Computed values

With DFT (r2SCAN), we obtain for W3Ge4 [I4/mmm] a bulk elastic modulus of 208 GPa.
With r2SCAN+rVV10, we obtain for the (102) surface of SeF4 [P212121] (remark: perhaps lowered by a distortion) an E_surf of 0.26 J/m2.
With hybrid DFT (HSE06), we obtain for the rhodium germanide Rh2Ge [Pnma, No. 62] a computed band gap of 0.00 eV.
With hybrid DFT (HSE06), we obtain for Bi2OSe2 [P4/nmm, No. 129] a computed band gap of 1.15 eV.
Calculations on La4Ru [I41/amd] with DFT (r2SCAN) yield a V/N of 34.6 Å³/atom.
With r2SCAN+rVV10, we obtain for Ge2SiSe6 [C2/c] a net magnetic moment μ of 0.00 μ_B/atom.
Calculations on LiZn12 [I4/mmm] with DFT (r2SCAN) yield a net magnetic moment μ of 0.00 μ_B/atom.
With DFT (r2SCAN), we obtain for the Dy-Hg-Sn compound DyHg2Sn [P4/mmm, No. 123] a ΔH_f of -0.46 eV atom⁻¹.
With r2SCAN+rVV10, against HSE06's band edges, we obtain for a Zr-for-Nb substitution in potassium silver niobium selenide KAg2NbSe4 [Ama2, No. 40] a deepest defect transition level, from the nearer of the VBM and CBM of 0.30 eV and an acceptor level above the VBM of 0.30 eV.
Calculations on B-phase vanadium(IV) oxide with r2SCAN+U yield a V/N of 11.4 Å³/atom. In experiments on it, the volume is 11.42 Å³/atom (diffraction).
Calculations on orthorhombic lanthanum dititanate [Cmc2_1, No. 36] with DFT (r2SCAN) yield a high-frequency dielectric constant ε_∞ (r2SCAN) of 5.15.
With the study of adsorption in HSE06 (starting from r2SCAN's structures), we obtain for the (111) face of copper(I) arsenide (Cu3As) [Pm-3m, No. 221] an E_ad of S using HSE06 of -0.325 eV.
With DFT (r2SCAN), we obtain for Ra3SiO5 [I4/mcm] a self-trapped hole (STH) level above E_v of 1.25 eV, a stabilisation energy of the self-trapped hole relative to the delocalised hole of 0.49 eV and an energy level above the VBM of a hole self-trapped on O of 1.25 eV.
Calculations on the bismuth scandium selenide BiSc4Se3 [Pmmm, No. 47] with r2SCAN+rVV10, for its lowest face yield an E_surf of 0.54 J/m2 and a workfunction ϕ of 3.23 eV.
Calculations on the lanthanum bismuth selenide LaBiSe [P4/nmm, No. 129] with r2SCAN+rVV10 yield a ΔH_f of -1.68 eV atom⁻¹.
Calculations on the (0001) surface of Ca2Pd6Sb [R-3m] with DFT (r2SCAN) yield a vacuum work function of 4.19 eV.
With r2SCAN+rVV10, we obtain for HfVGa [Imma] a computed band gap of 0.00 eV.
Calculations on the (101) face of barium tin telluride Ba2SnTe3 [Pnma, No. 62] with r2SCAN+rVV10 (remark: perhaps lowered by a distortion) yield an E_surf of 0.43 J/m2.
With the study of doping limits (r2SCAN+rVV10, against HSE06's band edges), we obtain for MgSb2Se4 [Cmc2_1, No. 36] an E_CBM − E_pin for n-type doping of 0.55 eV.
Calculations on BiTeSe3 [P1, No. 1] with r2SCAN+rVV10 yield a bulk elastic modulus of 21 GPa.
With r2SCAN+rVV10, we obtain for oxygen difluoride (OF2) [Pnma, No. 62] a mass density of 2.28 g cm⁻³, an energy above the convex hull of competing phases of 82 meV/atom and a cohesive energy of the solid of 1.57 eV atom⁻¹.
Calculations on GaAlAsP [R3m] with r2SCAN+rVV10 yield a ΔH_f of -0.57 eV atom⁻¹.
Calculations on the (0001) face of barium cadmium niobate (Ba3CdNb2O9) [P-3m1, No. 164] with DFT (r2SCAN) yield an E_surf of 1.08 J/m2.
With DFT (r2SCAN), we obtain for phosphorus dissolved at low concentration in hafnium gallium nitride Hf2GaN [P6_3/mmc, No. 194] a solution energy of P of -1.13 eV, a P solution enthalpy at saturation of 1.11 eV and a V(cell with one P solute) − V(pristine cell) of -4.6 Å³.
With r2SCAN+U+rVV10, we obtain for the (111) surface of Cs2NaMoCl6 double perovskite [Fm-3m] an E_surf of 0.34 J/m2.
With DFT (r2SCAN), we obtain for the copper boride Cu64B [Fm-3m, No. 225] (no spin) a computed band gap of 0.00 eV.
With derived from a search for surface states (r2SCAN+rVV10), we obtain for Zn8Te7Se [P-42m] (remark: may differ on a face or cut of like energy) a semi-local surface gap normalised to the bulk value, E_g,surf/E_g,bulk of 100 %.
With DFT (r2SCAN), we obtain for the Ru-Ga compound RuGa2 [Fddd, No. 70] a mass density of 9.51 g cm⁻³, an energy above the convex hull of competing phases of -66 meV/atom and a cohesive energy of the solid of 4.43 eV atom⁻¹.
Calculations on MnGa2 [P4/mmm] with r2SCAN+rVV10 yield an energy above the convex hull of competing phases of 23 meV/atom, a cohesive energy of the solid of 3.35 eV atom⁻¹ and an electronic DOS g(E_F) of 0.31 per eV per atom.
Calculations on the copper chromium selenide Cu2CrSe4 [P-42m, No. 111] with r2SCAN+rVV10 yield a V/N of 22.3 Å³/atom.
With DFT (r2SCAN), we obtain for Al2S3 [R-3c] a ΔH_f of -1.21 eV atom⁻¹. Experiment gives Al2S3 (P61) a formation enthalpy of -172.9 kcal/mol (298 K, combustion microbomb calorimetry).
Calculations on Sc16Co24Ir7Pd [C2/m] with DFT (r2SCAN) yield a V/N of 14.4 Å³/atom.